First-principles data

crystal; symmetry; case; method; remark; result; experimental value
Co; No. 225; -; DFT-PBEsol; -; bulk modulus 249 GPa; bulk modulus 187 GPa (fcc)
Ag1 Co4 Rh1; No. 174; +4.5% biaxial strain in the (10-10) plane; DFT-PBE; -; magnetic moment per atom 1.33 μB/atom; -
Au6InSn; P4/mmm; -; DFT-PBE; -; density of electronic states g(E) within roughly 0.2 eV on either side of the Fermi level 0.334 states/eV per atom; -
Cu2 K1 Rb1; No. 225; at 2 GPa; LDA (VWN); -; density of electronic states g(E) within roughly 0.2 eV on either side of the Fermi level 0.103 states/eV per atom; -
Sb2O5; P21/c; -0.8% biaxial strain in the (100) plane; DFT-PBEsol; doubtful: this method may have relaxed the cell to another structure than the given one; m_h* (harmonic average over directions) 0.890 m_0; -
As1 In4 P3; No. 8; -; PBE+D3(BJ); -; m_h* (harmonic average over directions) 0.074 m_0; -
Ga2NSb; P3m1; -; DFT-PBE; doubtful; avg. Fermi velocity v_F 4.697 10⁵ m/s; -
Nb2 O9 Pb3 Zr1; No. 65; -; DFT-PBEsol; -; cell volume per atom 13.5 Å^3/atom; -
Cu3Al; Pmmn; -1% biaxial strain in the (001) plane; PET-OMat-S (machine-learned potential); -; cell volume per atom 12.2 Å^3/atom; -
Mo1 N2 W1; No. 123; -; WC; doubtful: it includes the strain energy of another functional's geometry; enthalpy of formation -0.04 eV/atom; -
N3 Nb1 Ti2; No. 71; +1.5% uniaxial strain along [100]; DFT-PBE; -; cell volume per atom 10.1 Å^3/atom; -
SnS2; -; sheet, +0.75% biaxial strain in its plane; DFT-PBEsol; -; electron affinity 5.39 eV; -
Nd2 O2 Sb1; No. 139; +1% biaxial strain in the (110) plane; DFT-PBE; doubtful: the cell may not be fully relaxed; "unit-cell parameter a 3.971 Å; calculated density 6.728 g/cm3; average nearest-neighbor distance 2.567 Å; minimum distance from Nd to its nearest neighbors 2.309 Å; distance from Nd to its farthest first-shell neighbor 2.309 Å; out-of-plane strain ε_⊥ for the (110) orientation -0.756 %"; unstrained Nd2 O2 Sb1 (I4/mmm): a = 3.965 Å (single crystal, 293 K, single-crystal X-ray diffraction)
N2 Si1 Zn1; No. 156; +0.5% uniaxial strain along [0001]; DFT-PBE; -; cell volume per atom 10.8 Å^3/atom; -
Ga2SeS; P3m1; P3m1 order with 0% unlike pairs; MACE-MPA-0+D3(BJ) (machine-learned potential); -; total energy with respect to the P-6m2 configuration with 33% unlike-atom pairs -2.265 meV per atom; -
Al1 Ga4 N2 Sb3; No. 160; -; PET-OMat-S (machine-learned potential); -; enthalpy of formation 0.19 eV/atom; -
Mg2 S1 Se1; No. 115; -; HSE06@PBE; -; computed min. direct gap 3.668 eV; -
Ge1 Si1; No. 44; -2.25% biaxial strain in the (100) plane, other dimensions held; Tersoff (force field); -; "energy difference ΔE with respect to the unstrained lattice 15.31 meV per atom; ⟨σ_∥⟩ (tension positive) -5.366 GPa"; -
cubic CsPbBr3; -; -; DFT (r2SCAN); -; computed bandgap energy 1.87 eV; -
HfTi3Si2Ge2; Pmmm; -; BLYP; -; enthalpy of formation -0.29 eV/atom; -
L12 Fe3Ni; No. 221; -; DFT (r2SCAN); -; magnetic moment per atom 2.29 μB/atom; -
K1 O6 Sn2 Y1; No. 38; -; DFT (r2SCAN); doubtful; CBM effective mass 0.25 m_0; -
ScBi2AlO6; R3; +1% biaxial strain in the (0001) plane; DFT-PBEsol; -; cell volume per atom 12.4 Å^3/atom; -
willemite-II Si3N4; No. 220; -1% uniaxial strain along [001]; DFT-PBE; -; "energy difference ΔE with respect to the unstrained lattice 0.756 meV per atom; uniaxial stress (+ tensile, − compressive) -2.404 GPa"; -
Ag2 Au1 Cu2 In7; No. 3; -3% biaxial strain in the (001) plane; DFT-PBEsol; -; "density of electronic states g(E) within roughly 0.4 eV on either side of the Fermi level 0.350 states/eV per atom; ⟨σ_∥⟩ (tension positive) -3.334 GPa"; -
Mg1 S3 Zn2; No. 156; -; DFT-PBEsol; -; enthalpy of formation -1.00 eV/atom; -
Br1 Mo1 Te4; -; two-dimensional crystal, -1% uniaxial strain in its plane, at right angles to a shortest lattice vector; DFT-PBEsol; -; IP 5.09 eV; -
Eu1 Ga2 S2 Se2; No. 6; -; DFT-PBE; -; "minimum distance from Se to its nearest neighbors 2.411 Å; distance from Se to its farthest first-shell neighbor 2.483 Å"; -
MgHgZnTe3; Imm2; -; PBE0@PBE; -; computed bandgap energy 2.12 eV; -
S1 Se1 Zn2; No. 156; -1% uniaxial strain along [11-20]; DFT-PBEsol; -; cell volume per atom 20.7 Å^3/atom; -
rutile TiO2; -; +1.5% biaxial strain in the (001) plane; DFT (LDA); -; computed bandgap energy 1.91 eV; unstrained TiO2 (rutile, P42/mnm): band gap 3.0 eV (direct)
Ba1 H6 Pb1; No. 166; at 4 GPa; DFT-PBEsol; -; computed bandgap energy 0.00 eV; -